Simulation summary

## LaPbO2Br (I4mm, tetragonal), +2% biaxial strain parallel to (001)
MACE-MPA-0 (machine-learned potential) results
energy relative to the unstrained cell: 6.672 meV/atom
mean in-plane stress, positive in tension: 2.291 GPa

## Bi4Sb2S3 (P-3m1, trigonal)
HSE06+D3 results
calculated smallest direct gap: 0.934 eV

## Ba2TlVO6 (I4/m, tetragonal)
r2SCAN meta-GGA results
remark: doubtful
formation energy: -2.40 eV/atom

## ScZrS (P4/nmm, tetragonal)
r2SCAN meta-GGA results
lattice constant a: 3.629 Å
density: 4.596 g/cm³
mean distance to the nearest neighbour: 2.576 Å

## Y2VAu3 (R-3m)
rMS-RPBEl results
calculated band gap: 0.00 eV

## Mg6ZrO8 (Fm-3m, cubic)
r2SCAN meta-GGA results
remark: doubtful
hole mass (harmonic mean over directions): 2.050 m_e

## TiSi2C3 (P3m1, trigonal)
DFT (PBEsol) results
volume: 11.2 Å³/atom

## AlB2P3 (P3m1, trigonal), -1.5% uniaxial deformation along [0001]
DFT (PBEsol) results
remark: doubtful: the gap is so narrow that the bands may be crossed or inverted
calculated band gap: 0.11 eV

## dipotassium monosulfide (Fm-3m, cubic), +3% uniaxial deformation along [111]
WC results
volume: 33.1 Å³/atom
measured: unstrained K2S (Fm-3m): volume 33.65 Å³/atom (diffraction)

## Ti3MgC (Pm-3m, cubic), with the lattice vectors of Ti3AlC
DFT (PBEsol) results
calculated band gap: 0.00 eV

## Y2SH4 (R-3m, rhombohedral)
r2SCAN+SOC results
hole mass (harmonic mean over directions): 0.143 m_e

## SrZrSi2O7 (Cmcm, orthorhombic)
HSE06 hybrid DFT results
calculated smallest direct gap: 6.508 eV

## L1₂-ordered Pd3Ag, -1.5% biaxial strain parallel to (001)
MVS results
density of states within about 0.2 eV of the Fermi level: 1.003 states/eV per atom

## Mg2Hg4TeSSe4 (C2/m, monoclinic)
DFT (PBEsol) results
remark: without LO-TO splitting
highest zone-center phonon frequency: 275 cm-1

## GaVO4 (Cmcm)
r2SCAN meta-GGA results
remark: without LO-TO splitting
highest zone-center phonon frequency: 963 cm-1

## InAlPAs (Pmm2), -0.75% uniaxial strain along [001]
DFT (PBEsol) results
volume: 24.0 Å³/atom

## BaCdSn (P63/mmc)
PET-OMAD-S (machine-learned potential) results
volume: 32.5 Å³/atom

## ScCu5S (P4/mmm, tetragonal)
r2SCAN meta-GGA results
volume: 14.3 Å³/atom

## Hg5Se2Te3 (R3m, rhombohedral)
r2SCAN meta-GGA results
volume: 33.1 Å³/atom

## trigonal caesium bismuth bromide, +1.5% biaxial strain parallel to (0001)
rev-vdW-DF2 results
energy relative to the unstrained cell: 1.297 meV/atom
mean in-plane stress, positive in tension: 0.340 GPa

## Ca2CrN2 (C2/m, monoclinic)
r2SCAN meta-GGA results
density of states within about 0.2 eV of the Fermi level: 0.275 states/eV per atom

## Ca2RhNiGe2 (P-4m2, tetragonal)
DFT (PBEsol) results
remark: doubtful: two programs disagree under PBEsol
transverse speed of sound in a polycrystal: 1.966 km/s
elastic Debye temperature: 245.7 K

## Mg2OS (Cm, monoclinic)
r2SCAN+D3(BJ)-ATM results
volume: 15.9 Å³/atom

## TaW2VP4 (C2, monoclinic)
r2SCAN meta-GGA results
electron-phonon coupling constant λ: 0.273
electrons' mean free path at 300 K: 7.949 nm

## Al5PAs4 (I-4, tetragonal)
DFT (PBEsol) results
long-wavelength refractive index (mean over directions): 3.044

## TiAlN2 (I4_1/amd, tetragonal)
r2SCAN meta-GGA results
formation energy: -1.56 eV/atom

## WC-type osmium monoboride
PET-OMAD-S (machine-learned potential) results
volume: 10.2 Å³/atom

## LaLuY2O6 (Pm, monoclinic), +0.5% uniaxial deformation along [100]
r2SCAN meta-GGA results
lattice constant a: 5.898 Å
lattice constant b: 3.666 Å
lattice constant c: 6.514 Å
density: 6.929 g/cm³
mean distance to the nearest neighbour: 2.260 Å
shortest distance from Y to its first shell of neighbours: 2.173 Å

## SrBeSbH (P3m1, trigonal), +3% uniaxial deformation along [0001]
HSE06 hybrid DFT results
remark: without LO-TO splitting
highest zone-center phonon frequency: 1470 cm-1

## MgPtPd2 (P4/mmm, tetragonal), ε_biax = +2% in the (001) plane, all other strains zero
r2SCAN meta-GGA results
density of states within about 0.2 eV of the Fermi level: 0.931 states/eV per atom
mean Fermi velocity: 3.774 10⁵ m/s
energy relative to the unstrained cell: 11.60 meV/atom
mean in-plane stress, positive in tension: 5.886 GPa

## Hf2Nb2CN2 (Imm2, orthorhombic)
r2SCAN meta-GGA results
volume: 12.9 Å³/atom

## tungsten(IV) sulfide (R-3m, rhombohedral)
optB88-vdW results
lowest optical phonon at the zone centre (negative if imaginary): 213.0 cm⁻¹